At the PBEsol level, WMoN₂ in Imm2 shows a formation enthalpy of -0.41 eV atom⁻¹. At the LDA level, Nb₄Al₂CN in P3̄m1 shows a formation enthalpy of -0.76 eV atom⁻¹. At the PBEsol level, In₄P₃As in P4̄m2 shows a formation enthalpy of -0.20 eV atom⁻¹. According to LDA, NaSnSi in P4/nmm has a formation enthalpy of 0.08 eV atom⁻¹. According to PET-OMAD-S (machine-learned potential), Hf₃ZrN₄ in P4/mmm has a formation enthalpy of -1.95 eV atom⁻¹. According to PET-OMat-S (machine-learned potential), TiSiC₂ in R3m has a formation enthalpy of -0.07 eV atom⁻¹. According to PBEsol, NbWSi4 in P4/mmm has a formation enthalpy of -0.51 eV atom⁻¹. According to r2SCAN, LiCa3 in Pm-3m (remark: doubtful: it includes the strain energy of another functional's geometry) has a formation enthalpy of 0.07 eV atom⁻¹. According to PBEsol, Rh₃Cu in P6̄m2 has a formation enthalpy of 0.08 eV atom⁻¹. At the PBE+SOC level, TaW2Nb in F-43m shows a formation enthalpy of -0.05 eV atom⁻¹. At the PBEsol level, In₃P₂Sb in I4̄m2 shows a formation enthalpy of -0.12 eV atom⁻¹. According to LDA, Hf₂TaC₂N in P3̄m1 has a formation enthalpy of -1.41 eV atom⁻¹. At the PBE level, TiSb₂ in I4/mcm (remark: doubtful: it includes the strain energy of another functional's geometry) shows a formation enthalpy of -0.33 eV atom⁻¹. According to MACE-MPA-0 (machine-learned potential), CuAl2-type Ta₂Ni in I4/mcm has a formation enthalpy of -0.23 eV atom⁻¹. According to PBE+D3, Ba₃Sr in Fm3̄m (remark: doubtful: it includes the strain energy of another functional's geometry) has a formation enthalpy of 0.01 eV atom⁻¹. At the PBEsol level, W7Ta in P-4m2 shows a formation enthalpy of 0.06 eV atom⁻¹. At the WC level, rock-salt GeS in Fm3̄m shows a formation enthalpy of -0.28 eV atom⁻¹. When GeS (orthorhombic, Pnma) is measured, the formation enthalpy is -69 kJ/mol. According to LDA, TiAgPt2 in P-6m2 has a formation enthalpy of -0.43 eV atom⁻¹. According to optB88-vdW, LaPb3 in Pm-3m has a formation enthalpy of -0.42 eV atom⁻¹. In the lab, it shows a formation enthalpy of -229.3 kJ/mol (300 K, direct isoperibol calorimetry). According to r2SCAN, Zr₂Ir in I4/mcm has a formation enthalpy of -0.74 eV atom⁻¹. According to MACE-MPA-0 (machine-learned potential), VNbCB in R3m has a formation enthalpy of -0.50 eV atom⁻¹. According to LDA, NiCu₂Zn in P4/mmm has a formation enthalpy of -0.15 eV atom⁻¹. At the optB88-vdW level, Na₂Li in I4/mcm shows a formation enthalpy of 0.05 eV atom⁻¹. At the r2SCAN level, IrCuAl2 in P4/mmm shows a formation enthalpy of -0.64 eV atom⁻¹.